| crystal | space group | case | measured | theory | remark | result |
|---|---|---|---|---|---|---|
| cubic Ca2Ta2O7 | Fd-3m, cubic | -4.5% [111] uniaxial strain, lateral dimensions fixed | - | r²SCAN | - | average nearest-neighbor distance 2.020 Å; smallest first-neighbour distance of oxygen 1.929 Å; longest O–X distance (X = first-shell neighbor) 2.235 Å |
| RbCu3S2 | C2/m | - | - | r²SCAN+rVV10 | - | cell volume per atom 18.2 A^3/atom |
| triclinic Au2HgCl3I | P1, triclinic | - | - | GGA-PBEsol | doubtful: it relaxed to a cell whose proportions differ from the given one's by over 8% | polycrystalline transverse sound velocity 0.660 km/s; Debye temperature from elastic constants 71.01 K |
| trigonal ordered GeS0.5SeTe0.5 | P3m1, trigonal | constrained to the Pt2SSe2Te lattice | - | r²SCAN | - | DOS within ~0.2 eV of EF 0.380 states/eV per atom |
| cubic Rb2NbCl6 | Fm-3m, cubic | - | - | r²SCAN+SOC | - | cell volume per atom 28.4 A^3/atom |
| YInGe2O7 | C2 | -2% biaxial strain in the (001) plane | - | GGA-PBEsol | - | cell volume per atom 13.2 A^3/atom |
| α-SrSiO3 | C2/c, monoclinic | - | a = 12.305, b = 7.129, c = 10.861 Å (single crystal, single-crystal diffraction, on the paper's own axes), density = 3.65 g/cm³ (monoclinic) | HSE | - | lattice parameter a 12.37 Å; cell parameter along the b axis 7.168 Å; c-axis lattice parameter 10.90 Å; mass density 3.631 g cm⁻³; average nearest-neighbor distance 1.782 Å; angle β between the conventional lattice vectors a and c 111.6 ° |
| cubic Cs2PtCl6 | Fm-3m, cubic | - | volume = 29.41 Å³/atom (diffraction) | GGA-PBEsol | - | cell volume per atom 29.5 A^3/atom |
| monoclinic CuTaO3 | C2/m, monoclinic | - | - | r²SCAN | - | cell volume per atom 13.7 A^3/atom |
| orthorhombic AgSbTe2 | Pnma, orthorhombic | - | AgSbTe2 (P4/mmm): volume = 27.91 Å³/atom (293 K, diffraction) | GGA-PBEsol | - | cell volume per atom 31.0 A^3/atom |
| Mg4LaY | F-43m | -4.5% biaxial strain in the (110) plane | - | r²SCAN+rVV10 | - | DOS within ~0.2 eV of EF 0.858 states/eV per atom |
| InAlPSb | Pmm2 | on the lattice of InGaPSb | - | DFT-LDA | - | computed electronic band gap 0.27 eV |
| AgBO2 | Cc | - | - | mBJ | - | CBM effective mass 0.87 m₀ |
| monoclinic GeSiCSn | Cc, monoclinic | - | - | SG4 | - | lowest optical phonon frequency at Γ (imaginary shown as negative) 86.90 cm-1 |
| rhombohedral Ba3V2O8 | R-3m, rhombohedral | +0.75% uniaxial deformation along [1-100] | unstrained Ba3V2O8 (R-3m): band gap = 3.8 eV (powder, diffuse reflectance) | PBE0 | - | computed electronic band gap 6.14 eV |
| hexagonal CsIrSe2 | P6_3/mmc, hexagonal | constrained to the CsIrS2 lattice | - | rSCAN | - | computed Eg^dir 1.420 eV |
| hexagonal Zr6CoSe2 | P-62m, hexagonal | - | - | HSE | - | computed electronic band gap 0.00 eV |
| orthorhombic Ga2Al5P7 | Imm2, orthorhombic | - | - | r²SCAN | - | cell volume per atom 20.5 A^3/atom |
| orthorhombic Nb3V2Cr | Cmmm, orthorhombic | ε_biax = +1.2% in the (001) plane | - | vdW-DF3-opt2 | - | DOS within ~0.2 eV of EF 1.464 states/eV per atom |
| ZrS3 | P21/m | - | - | SevenNet-0+D3(BJ) (machine-learned potential) | - | cell volume per atom 20.0 A^3/atom |
| orthorhombic Ra2SrS3 | Immm, orthorhombic | - | - | HSE | - | computed Eg^dir 3.300 eV |
| tetragonal Pd5GaSe | P4/mmm, tetragonal | - | - | r²SCAN | - | cell volume per atom 15.8 A^3/atom |
| rhombohedral Nb2Cr3Mo | R-3m, rhombohedral | - | - | SevenNet-0 (machine-learned potential) | - | cell volume per atom 14.8 A^3/atom |
| tetragonal AlB4N5 | I-4m2, tetragonal | ε_biax = -0.75% in the (001) plane | - | HSE06+BSE | - | binding energy Eb of the lowest-energy direct exciton 0.385 eV; refractive index n at 589 nm with electron-hole interaction 2.145 |
| tetragonal TiMo7 | P4/mmm, tetragonal | - | - | WC | - | DOS within ~0.2 eV of EF 0.522 states/eV per atom |
| orthorhombic SrPtNi | Imma, orthorhombic | - | - | GGA-PBEsol | - | lowest optical phonon frequency at Γ (imaginary shown as negative) 89.67 cm-1 |
| tetragonal MgRu2Al3 | P4/mmm, tetragonal | - | - | HSE | - | DOS within ~0.2 eV of EF 0.186 states/eV per atom; Voigt–Reuss–Hill shear modulus 96.23 GPa; polycrystalline Young's modulus (Hill) 230.4 GPa; second-order elastic constant C11 306.9 GPa; second-order elastic constant C12 86.52 GPa; second-order elastic constant C13 78.07 GPa |
| triclinic Ba4BiAs3O10 | P1, triclinic | - | - | GGA-PBEsol | - | lowest optical phonon frequency at Γ (imaginary shown as negative) 40.31 cm-1; average high-frequency dielectric constant 4.574; polarization-averaged long-wavelength refractive index 2.139 |
| rhombohedral ordered Mg0.25Cd0.5Zn0.25Se | R3m, rhombohedral | - | - | DFT-LDA | - | hole effective mass mh* harmonically averaged over directions 0.234 m₀ |
| orthorhombic AsN2F5 | Immm, orthorhombic | - | - | HSE06+D3(BJ) | without LO-TO splitting | top zone-centre optical mode 2477 cm-1 |
| In2GaAlAs4 | R3m | - | - | WC | doubtful: it includes the strain energy of another functional's geometry | ΔEf -0.28 eV atom⁻¹ |
| RhRu | Pm-3m | on the lattice of RhAl | - | r²SCAN | - | average nearest-neighbor distance 2.579 Å; mean distance d_avg of the 8 nearest atoms from the Ru site 2.579 Å |